First-principles data

- Sr$_{3}$Bi$_{2}$S$_{4}$Te$_{2}$ (space group R$\bar{3}$m): HISS calculated band gap 1.75 eV
- InScGe$_{2}$O$_{7}$ (space group C2): SevenNet-0+D3(BJ) (machine-learned potential) (remark: without LO-TO splitting) top zone-centre optical mode 936 cm-1
- Mo$_{2}$RhCu (space group Pmmm): PET-OMAD-S (machine-learned potential) bulk modulus 238 GPa
- Al$_{4}$GaP$_{4}$As (space group Imm2): AK13 harmonic mean of the directional hole effective masses 0.411 m0
- Mg3Sc (space group P63/mmc): vdW-DF-cx density of states N(E) averaged over approximately E$_{F}$ ± 0.2 eV 0.957 states/eV per atom
- wurtzite CdTe (space group P63mc), +1% biaxial strain in the (11-20) plane: SevenNet-l3i5 (machine-learned potential) average volume per atom 36.7 A^3/atom [measured: unstrained CdTe (F-43m): volume 34.01 Å³/atom (diffraction)]
- In$_{4}$AlP$_{4}$Sb (space group Imm2): BEEF-vdW (remark: doubtful: it includes the strain energy of another functional's geometry) formation energy -0.22 eV per atom
- BeCuAlSe$_{3}$ (space group Cm): PET-OMAD-S (machine-learned potential) (remark: without LO-TO splitting) top zone-centre optical mode 514 cm-1
- Zr2TiSiO8 (space group Imm2): DFT (r2SCAN) formation energy -3.33 eV per atom
- Sn$_{3}$Si$_{5}$GeC$_{3}$ (space group Cm): DFT (r2SCAN) density 4.585 g cm⁻³, mean distance to the closest neighbouring atom 2.102 Å, a-axis lattice constant 6.427 Å, lattice constant b 11.13 Å, c 6.491 Å, conventional-cell β 109.3 degrees
- Pt$_{3}$Pd (space group Pm$\bar{3}$m), at the lattice parameters of Pt$_{3}$Ag: r2SCAN+SOC calculated band gap 0.00 eV
- ScPSe (space group I4/mmm): SOGGA11 bulk modulus 102 GPa
- vanadium disulfide (space group P4$_{2}$/mnm): DFT (r2SCAN) lowest optical phonon frequency at Γ (imaginary shown as negative) 52.06 cm-1
- CuInSnS$_{4}$ (space group I$\bar{4}$): hybrid DFT (HSE06) calculated smallest valence-to-conduction band gap at the same k-point 1.862 eV [measured: CuInSnS4 (I-4): band gap 1.4 eV (nanostructure, UV-vis absorption)]
- Au4TeSe5 (space group I4/m), on the lattice of Ag4TeSe5: DFT (PBEsol) average nearest-neighbor distance at the 6-coordinate Au site 2.729 Å
- Ta$_{5}$Au (space group C2/m): HISS calculated band gap 0.00 eV
- Ca$_{2}$NiN$_{2}$ (space group C2/m): MACE-MPA-0 (machine-learned potential) (remark: without LO-TO splitting) top zone-centre optical mode 509 cm-1
- SrNiSi$_{2}$ (space group R3m): DFT (PBEsol) formation energy -0.54 eV per atom
- MgHgO2 (space group R-3m), -1% uniaxial strain along [1-100]: DFT (r2SCAN) (remark: without LO-TO splitting) top zone-centre optical mode 681 cm-1
- ScNaTe2 (space group P-421m): MS-B86bl (remark: doubtful) effective mass of electrons 0.69 m0
- Zr$_{2}$VMn (space group R$\bar{3}$m), at the lattice parameters of Zr$_{2}$VW: v2-sregTM magnetic moment 0.01 μB/atom
- Cu$_{2}$FeCl$_{4}$ (space group I$\bar{4}$2m): DFT (r2SCAN) harmonic mean of the directional hole effective masses 2.896 m0, Γ-point frequency of the computational cell's topmost phonon branch 323.0 cm-1, largest local spin magnetic moment μ$_{spin}$ 3.435 μB
- CsKH$_{2}$S$_{2}$ (space group Pm), (100)-plane biaxial strain: +2%, cell clamped out of plane: DFT (PBEsol) energy difference ΔE with respect to the unstrained lattice 2.184 meV atom⁻¹, ⟨σ$_{∥}$⟩ (tension positive) 0.631 GPa
- Hf$_{6}$Se$_{5}$S (space group P$\bar{6}$2m): DFT (PBEsol) formation energy -1.24 eV per atom
- Mg2SiO4 (space group Fd-3m), -1.5% uniaxial strain along [111]: DFT (LDA) energy difference ΔE with respect to the unstrained lattice 2.269 meV atom⁻¹, axial stress under uniaxial loading (tensile positive) -4.944 GPa
- YIn2ScO6 (space group P1), on the lattice of La2YScO6: DFT (PBEsol) total (electronic + ionic) dielectric constant 30.3
- Be$_{2}$SeS (space group Cmmm): DFT (r2SCAN) effective mass of electrons 0.46 m0
- magnesium orthogermanate (space group Imma): DFT (PBEsol) formation energy -2.40 eV per atom
- La$_{3}$In$_{2}$Ga (space group P$\bar{3}$m1): optPBE-vdW density of states N(E) averaged over approximately E$_{F}$ ± 0.2 eV 0.620 states/eV per atom
- CuAg$_{2}$SbTe$_{4}$ (space group Cmmm): MS0 average volume per atom 24.0 A^3/atom
- LaAuOSe (space group P4/nmm): DFT (r2SCAN) effective mass of electrons 0.24 m0
- rhombohedral Zn4SSeTe2 (space group R3m): DFT (PBEsol) (remark: without LO-TO splitting) top zone-centre optical mode 303 cm-1